Computed values

B20 cobalt monosilicide, +2.4% biaxial strain in the (111) plane by PBEsol -> lowest optical phonon at the zone centre (negative if imaginary) 181.6 cm⁻¹
V2O5 (divanadium pentoxide) in I4/mmm, on the lattice of Ta2O5 by revPBE -> calculated band gap 0.00 eV; vs experiment: unstrained V2O5 (Pmmn): band gap = 2.34 eV
NiIrPd2Ge2 in P-6m2 by revPBE -> calculated band gap 0.00 eV
Au7Pd in Cmmm, -2% uniaxial strain along [100] by PBE -> density of states within about 0.2 eV of the Fermi level 0.325 states/eV per atom
Sc2InGaSe6 in R3, -1% biaxial strain in the (0001) plane by PBEsol -> lattice constant a 6.651 Å, lattice constant c 18.26 Å, density 5.330 g/cm³, mean distance to the nearest neighbour 2.608 Å, shortest distance from Se to its first shell of neighbours 2.576 Å, longest distance from Se to its first shell of neighbours 2.820 Å
CoFeReTi in P4mm by LDA -> formation energy -0.09 eV per atom
Sn4GeSi3 in Pm, -3% uniaxial strain along [010], other dimensions held by r2SCAN -> density of states within about 0.2 eV of the Fermi level 0.071 states/eV per atom
Ba2NiWO6 (barium nickel tungstate) in Fm-3m by r2SCAN -> shear modulus (Hill average) 70.90 GPa, Young's modulus (Hill average) 182.9 GPa, elastic constant C11 208.7 GPa, elastic constant C12 113.1 GPa, elastic constant C44 92.38 GPa, largest spin moment on one atom 1.685 μB; vs experiment: ordered moment = 2.3 μB (perovskite, for Ni, neutron diffraction)
Hg2CdMgTe4 in Pmm2, -0.75% uniaxial strain along [001] by r2SCAN -> longest distance from Hg to its first shell of neighbours 2.853 Å, mean transverse strain 0.298 %
Sn2Pd2TiZr in P-4m2, at 4 GPa by HSE06 -> calculated band gap 0.78 eV
Co5Ir in Cmmm, -3% uniaxial strain along [100] by MACE-MPA-0 (machine-learned potential) -> energy relative to the unstrained cell 6.808 meV/atom, uniaxial stress, positive in tension -5.896 GPa
Pt3RuSiGe3 in Pm by r2SCAN -> formation energy -0.52 eV per atom
TaGe2 (tantalum digermanide) in P6_222, -4.5% biaxial strain in the (10-10) plane by PET-MAD-S 1.6 (machine-learned potential) -> volume 14.9 Å³ per atom; vs experiment: unstrained TaGe2 (P6222): volume = 15.79 Å³/atom (diffraction)
NbCoF6 in P4_2/mcm by PBE+U -> volume 12.5 Å³ per atom
VNbO4 in I-4m2 by SCAN -> magnetic moment 0.33 μB per atom
Pd3Co5 in P-6m2 by MACE-MPA-0 (machine-learned potential) -> bulk modulus 177 GPa
dhcp metallic silver by r2SCAN+rVV10 -> density of states within about 0.2 eV of the Fermi level 0.263 states/eV per atom, mean Fermi velocity 14.17 10⁵ m/s
Al5Nb in P6_322 by PBEsol -> volume 16.0 Å³ per atom
Zn2EuPAs in P3m1 by SevenNet-0 (machine-learned potential) -> volume 21.0 Å³ per atom
SnCdNa2S4 in I-42m by vdW-DF-cx -> hole mass (harmonic mean over directions) 0.817 m_e
SnZr2HfO8 in I-4 by MACE-MPA-0+D3(BJ) (machine-learned potential) -> volume 11.5 Å³ per atom
ScSi2NbTe8 in Cm, -1.5% uniaxial strain along [010] by AM05 -> calculated band gap 0.00 eV
hexagonal perovskite rubidium nickel trichloride, -2% biaxial strain in the (0001) plane by PBEsol -> lowest optical phonon at the zone centre (negative if imaginary) 44.23 cm⁻¹
Ga2TeSe in R3m by optB86b-vdW -> volume 27.5 Å³ per atom
ZrHf3S6Se2 in Pm, +4.5% biaxial strain in the (001) plane by LDA -> volume 22.6 Å³ per atom
Sn4Ni4CuAg7 in Pm, +1% biaxial strain in the (010) plane by PBE -> longest distance from Ag to its first shell of neighbours 3.224 Å, strain normal to the (010) plane -1.040 %
lonsdaleite germanium, +1.6% uniaxial strain along [11-20] by PBE -> volume 24.4 Å³ per atom; vs experiment: unstrained Ge (Fd-3m): volume = 22.64 Å³/atom (298 K, diffraction)
ZrGe2SiO8 in Cmmm, -0.8% biaxial strain in the (001) plane by PBEsol -> calculated smallest direct gap 2.158 eV
Zn7S4Se3 in R3m by Stillinger-Weber (force field) -> bulk modulus 83 GPa
AlB3N4 in Imm2, at 4.5 GPa by rev-vdW-DF2 (remark: doubtful) -> electron effective mass 1.68 electron masses
Ge2SnN4 in Pm by PBEsol (remark: doubtful) -> hole mass (harmonic mean over directions) 2.924 m_e
MoW3S8 in Imm2, +2% uniaxial strain along [100] by MACE-MPA-0+D3(BJ) (machine-learned potential) -> volume 18.2 Å³ per atom